{"formula": "Sb2SiS3F4", "sg": "C2", "xc": "r²SCAN+rVV10", "volume [Å³ per atom]": 24.9}
{"formula": "monoclinic B1 F5 K2", "sg": "P2_1/c, No. 14", "xc": "r²SCAN+rVV10", "volume [Å³ per atom]": 14.2}
{"formula": "PtAu2Al6", "sg": "P-3m1", "xc": "r2SCAN meta-GGA", "volume [Å³ per atom]": 17.8}
{"formula": "A15 Nb3Al", "sg": "Pm-3n", "xc": "r2SCAN meta-GGA", "volume [Å³ per atom]": 17.4}
{"formula": "tetragonal Cd1 Na2 Se2", "sg": "I-42d, No. 122", "xc": "r²SCAN+rVV10", "volume [Å³ per atom]": 25.5}
{"formula": "tetragonal As4 Ca1 Th3", "sg": "P4/mmm, No. 123", "xc": "r2SCAN meta-GGA", "volume [Å³ per atom]": 27.2}
{"formula": "cubic Cs3 Sb1 Te4", "sg": "I-43m, No. 217", "xc": "r²SCAN+rVV10", "volume [Å³ per atom]": 46.5}
{"formula": "tetragonal Fe1 Li1 Se2", "sg": "I-42d, No. 122", "xc": "r2SCAN meta-GGA", "volume [Å³ per atom]": 23.1}
{"formula": "hexagonal Na1 Te1", "sg": "P6_3/mmc, No. 194", "xc": "r2SCAN meta-GGA", "volume [Å³ per atom]": 32.4}
{"formula": "cubic Ho1 Pd2 Sn1", "sg": "Fm-3m, No. 225", "xc": "r2SCAN meta-GGA", "volume [Å³ per atom]": 19.0, "lab value": "volume 18.84 Å³/atom (diffraction)"}
{"formula": "monoclinic Ag1 Hg1 O4 V1", "sg": "C2, No. 5", "xc": "r²SCAN+rVV10", "volume [Å³ per atom]": 13.9, "lab value": "volume 14.04 Å³/atom (293 K, diffraction)"}
{"formula": "monoclinic Ga2 Se6 Sr3", "sg": "C2/c, No. 15", "xc": "r²SCAN+rVV10", "volume [Å³ per atom]": 27.6}
{"formula": "Zr2S", "sg": "P63/mmc", "xc": "r²SCAN+rVV10", "volume [Å³ per atom]": 19.9}
{"formula": "monoclinic Ba2 Cu2 Hg1 O4", "sg": "C2/m, No. 12", "xc": "r2SCAN meta-GGA", "volume [Å³ per atom]": 18.9}
{"formula": "ThNb2Si2C", "sg": "P4/mmm", "xc": "r²SCAN+rVV10", "volume [Å³ per atom]": 17.2}
{"formula": "monoclinic Bi3 Br1 I1", "sg": "C2/m, No. 12", "xc": "r²SCAN+rVV10", "volume [Å³ per atom]": 37.0}
{"formula": "monoclinic F1 O4 S1 Sb1", "sg": "P2_1/m, No. 11", "xc": "r²SCAN+rVV10", "volume [Å³ per atom]": 15.4}
{"formula": "rhombohedral Ni11 P5", "sg": "R3, No. 146", "xc": "r2SCAN meta-GGA", "volume [Å³ per atom]": 11.0}
{"formula": "Nb2O5", "sg": "Pbam", "xc": "HSE06 hybrid DFT", "volume [Å³ per atom]": 12.2, "lab value": "Nb2O5 (C2/c): volume 11.91 Å³/atom (diffraction)"}
{"formula": "rhombohedral B2 K2 O6 Sn1", "sg": "R-3m, No. 166", "xc": "r²SCAN+rVV10", "volume [Å³ per atom]": 12.3}
{"formula": "tetragonal Ca3 N4 Zr1", "sg": "I4/mmm, No. 139", "xc": "r²SCAN+rVV10", "volume [Å³ per atom]": 14.1}
{"formula": "orthorhombic Cs1 N3 O1 P2", "sg": "Ima2, No. 46", "xc": "r2SCAN meta-GGA", "volume [Å³ per atom]": 14.4}
{"formula": "rhombohedral In1 S2 Zr1", "sg": "R-3m, No. 166", "xc": "GGA-PBE", "volume [Å³ per atom]": 23.9}
{"formula": "cubic Ca3 Pd1 Sr1", "sg": "Pm-3m, No. 221", "xc": "r2SCAN meta-GGA", "volume [Å³ per atom]": 38.1}
{"formula": "tetragonal lead tungstate", "sg": "I4_1/amd, No. 141", "xc": "r²SCAN+rVV10", "volume [Å³ per atom]": 17.1, "lab value": "PbWO4 (I41/a): volume 14.91 Å³/atom (diffraction)"}
{"formula": "tetragonal Ba1 Nb2 O5", "sg": "I4_1/amd, No. 141", "xc": "GGA-PBEsol", "volume [Å³ per atom]": 12.7}
{"formula": "orthorhombic Cr3 Sc2 Si4", "sg": "Pnma, No. 62", "case": "spin-restricted", "xc": "r2SCAN meta-GGA", "volume [Å³ per atom]": 13.9}
{"formula": "cubic Ag5 La1", "sg": "F-43m, No. 216", "xc": "r2SCAN meta-GGA", "volume [Å³ per atom]": 20.5}
{"formula": "orthorhombic Ga2 O4 Sn1", "sg": "Ama2, No. 40", "xc": "GGA-PBEsol", "volume [Å³ per atom]": 14.8}
{"formula": "rhombohedral Br3 Ca2 Cl3 Na2", "sg": "R3, No. 146", "xc": "r2SCAN meta-GGA", "volume [Å³ per atom]": 28.9}
{"formula": "monoclinic barium iodate", "sg": "Cm, No. 8", "xc": "optB86b-vdW", "volume [Å³ per atom]": 19.0}
{"formula": "orthorhombic Na2 Pt1 S2", "sg": "Cmc2_1, No. 36", "xc": "HSE06 hybrid DFT", "volume [Å³ per atom]": 20.2}